Calculated properties

DFT-PBEsol predicts that w-BN (at 3 GPa) has a volume of 5.8 Å³/atom. When BN (F-43m) at ambient pressure is measured, the volume is 5.91 Å³/atom (diffraction).